First-principles data

crystal & space group & theory & mean atomic volume [A^3/atom] & measured \\
\hline
TaMoN2 & P-3m1 & DFT-PBEsol & 10.2 & - \\
ZnHgMg$_{2}$Se$_{4}$ & I$\bar{4}$2m, No. 121 & DFT-r2SCAN & 26.1 & - \\
CuNiCo & P4/nmm, No. 129 & EAM (force field) & 11.3 & - \\
W$_{5}$Ta$_{2}$ & R$\bar{3}$m, No. 166 & MACE-MPA-0 (machine-learned potential) & 16.6 & - \\
ZnMgSe$_{2}$ & Pmn2$_{1}$, No. 31 & vdW-DF-cx & 25.1 & - \\
Ag3ScBi2 & C2/m & PET-MAD-S 1.6 (machine-learned potential) & 22.6 & - \\
VNi7 & Amm2 & DFT-PBEsol & 10.6 & - \\
Cu$_{2}$Au$_{2}$Ni$_{3}$CoN$_{2}$ & Fmmm, No. 69 & SevenNet-0 (machine-learned potential) & 11.7 & - \\
Ti4Al3 & Cmmm & DFT-r2SCAN & 16.2 & - \\
Bi$_{5}$TiLa$_{3}$ & P6$_{3}$/mcm, No. 193 & PET-OMat-S (machine-learned potential) & 30.2 & volume = 29.26 Å³/atom (293 K, diffraction) \\
AuPt & Cmmm, No. 65 & DFT-PBEsol & 16.1 & - \\
Sr2Ir & Fm-3m & DFT-r2SCAN & 31.3 & - \\
In2Ga3P5 & Imm2 & DFT-r2SCAN & 22.3 & - \\
Bi$_{2}$SSe$_{2}$ & C2/m, No. 12 & rVV10 & 28.8 & - \\
titanium(II) fluoride (TiF$_{2}$) & Fm$\bar{3}$m, No. 225 & SevenNet-0 (machine-learned potential) & 11.7 & volume = 11.42 Å³/atom (diffraction) \\
Au$_{2}$V$_{4}$CN & P$\bar{3}$m1, No. 164 & DFT-r2SCAN & 12.3 & - \\
Co$_{9}$FeIn$_{2}$N$_{3}$ & P$\bar{3}$m1, No. 164 & MACE-MPA-0 (machine-learned potential) & 11.0 & - \\
AlCuCoRu & F$\bar{4}$3m, No. 216 & MACE-MPA-0 (machine-learned potential) & 12.7 & - \\
Sn$_{2}$CdI$_{6}$ & C2/m, No. 12 & rVV10 & 39.9 & - \\
Ga$_{6}$AuLa & P4/mmm, No. 123 & DFT-r2SCAN & 19.7 & - \\
Cd2Zn3S3Se2 & R3m & DFT-HSE06 & 23.4 & - \\
Li2SrAsH & Cmcm & DFT-r2SCAN & 17.2 & - \\
CuRb$_{5}$Sb$_{2}$ & R$\bar{3}$m, No. 166 & DFT-r2SCAN & 40.1 & - \\
MoReVO$_{8}$ & P3m1, No. 156 & rev-vdW-DF2 & 15.1 & - \\